Calculated properties

When CI3F3Si (C2/m, no. 12) (at a pressure of 4.5 GPa) is calculated with HSE06+BSE, the binding energy E_b of the lowest-energy direct exciton is 0.874 eV and the index of refraction n at a wavelength of 589 nm accounting for electron-hole attraction is 2.086. We ran HSE06 on In4AgI5 (R-3m, no. 166) and found that its volume per atom is 40 Å^3/atom. When HfNa2Cs2Te4 (C222, no. 21) is calculated with HSE06+BSE, the binding energy E_b of the lowest-energy direct exciton is 0.974 eV and the spectral position of the lowest-energy bright exciton is 2.233 eV. When α-GeSe (Pnma) is calculated with PBEsol0, the theoretical minimum direct band gap is 2.069 eV. Experimentally, GeSe (Pnma) has a smallest direct gap of 1.15 eV (single crystal, room-temperature absorption). When PtPdY3La2 (P-1, no. 2) (+0.75% equibiaxial strain in (001)) is calculated with r2SCAN, the volume per atom is 29 Å^3/atom. When RuCuP (F-43m) is calculated with r2SCAN, the density of states within about 0.2 eV of the Fermi energy is 0.476 states/eV per atom, the average band velocity magnitude at E_F is 6.387 10⁵ m/s, the VRH shear modulus G is 66.91 GPa, the VRH-averaged elastic modulus E is 180.9 GPa, the c11 is 292.0 GPa and the c12 is 159.3 GPa. When Ga3Ni4Mg (R-3m, no. 166) is calculated with r2SCAN, the theoretical density is 7.927 g cm⁻³, the average distance from each atom to its closest neighbor is 2.451 angstrom, the a is 4.108 angstrom, the unit-cell parameter c is 20.14 angstrom and the d_avg (Ni site to first-shell neighbours) is 2.608 angstrom. We ran HSE12 on PdYbAs (P-62m, no. 189) (at a pressure of 6 GPa) (remark: 4f levels left out) and found that its theoretical E_g is 0.0 eV. When AgNi2Co3Sb6 (R-3, no. 148) is calculated with PET-OMat-S (machine-learned potential), the volume per atom is 18 Å^3/atom. When HfTaSi3C5 (Cm) is calculated with SevenNet-l3i5 (machine-learned potential) (remark: without LO-TO splitting), the highest-frequency Γ mode without LO–TO splitting is 791 1/cm. When NbFeSr2O6 (C2/m, no. 12) is calculated with PBEsol (remark: not the ground state), the E_f is -2.6 eV atom⁻¹. When MoIrSi (Pnma) (on the lattice of MoCoSi) is calculated with r2SCAN, the density of states within about 0.4 eV of the Fermi energy is 0.570 states/eV per atom. We ran PBEsol on Ni5Cu (P-6m2) (-1.5% biaxial strain in the (0001) plane) and found that its volume per atom is 10 Å^3/atom. We ran PBEsol on La2MgSrO5 (Immm, no. 71) and found that its volume per atom is 15 Å^3/atom. We ran rev-vdW-DF2 on Mo3TaSe6Te2 (P-6m2, no. 187) and found that its a is 3.351 angstrom, its unit-cell parameter c is 26.92 angstrom, its theoretical density is 7.598 g cm⁻³ and its average distance from each atom to its closest neighbor is 2.613 angstrom. When PdRhLa2B2N2 (P-4m2, no. 115) is calculated with PET-OMat-S (machine-learned potential) (remark: without LO-TO splitting), the highest-frequency Γ mode without LO–TO splitting is 1008 1/cm. When AgTlS2 (R-3m) is calculated with PBEsol, the theoretical E_g is 0.0 eV. As measured, AgTlS2 (phase not stated) has a band gap of 1.1 eV. We ran HSE12s on Pd4Os3 (C2/m, no. 12) and found that its theoretical E_g is 0.0 eV. When scheelite-type VYO4 (at a pressure of 6 GPa) is calculated with HSE06, the theoretical E_g is 4.5 eV. In experiments on VYO4 (I41/amd) at ambient pressure, the band gap is 3.8 eV. We ran PBEsol on SnIn2PbO6 (R-3, no. 148) (at a pressure of 1.5 GPa) (remark: doubtful) and found that its hole effective mass (harmonic mean over directions) is 1.338 m0. When HfBaSb2O8 (C2/m, no. 12) (+0.75% equibiaxial strain in (001)) is calculated with HSE06, the theoretical minimum direct band gap is 4.349 eV, the elastic strain energy is 0.413 meV atom⁻¹ and the average in-plane normal stress (+ tensile, − compressive) is 0.751 GPa. We ran MS-B86bl on Al4N3As (Cm) and found that its volume per atom is 13 Å^3/atom. When Cu2CdSiS4 (I-42m) is calculated with PBEsol, the volume per atom is 19 Å^3/atom. In the lab, Cu2CdSiS4 (Pmn21) shows a volume of 19.24 Å³/atom (diffraction). We ran r2SCAN on HfBaAsPO8 (Cm, no. 8) (+2.4% (100) biaxial strain, out-of-plane dimension fixed) (remark: doubtful) and found that its hole effective mass (harmonic mean over directions) is 3.857 m0. We ran PBEsol+D3(BJ) on β-InSe (initial space group P63/mmc) and found that its E_f is -0.5 eV atom⁻¹. Experiment gives InSe (phase not stated) a formation enthalpy of -28 kcal/mol, or -0.607 eV/atom (298 K). We ran PBEsol on V5Se4 (I4/m, no. 87) and found that its density of states within about 0.2 eV of the Fermi energy is 0.703 states/eV per atom. When W (Pm-3n, no. 223) is calculated with HSE06, the theoretical E_g is 0.0 eV. In experiments on it, the band gap is 0 eV (β, a metal, no gap). We ran TPSS on ordered Sn0.5Ge0.5O2 (Cmmm, no. 65) (+2.4% equibiaxial strain in (100)) and found that its theoretical E_g is 0.6 eV. We ran N12 on ordered Sc2S0.5Se2.5 (C2/m, no. 12) (+2.4% strain applied along the [100] axis) and found that its density of states within about 0.2 eV of the Fermi energy is 0.143 states/eV per atom. We ran PBEsol+DMFT on Mn2Pd3Fe3 (Pmmm, no. 47) (-1.6% equibiaxial strain in (001)) (remark: not the ground state) and found that its theoretical E_g is 0.0 eV. When Au2U (P6/mmm, no. 191) is calculated with HSE06 (remark: not the ground state; doubtful: it relaxed to a cell whose proportions differ from the given one's by over 8%), the total magnetic moment per atom is 0.8 μB/atom. We ran HSE06 on pyrite-type PbO2 (+1% strain applied along the [111] axis) and found that its theoretical E_g is 0.0 eV. Experiment gives unstrained PbO2 (β, P42/mnm) an optical gap of 1.7 eV.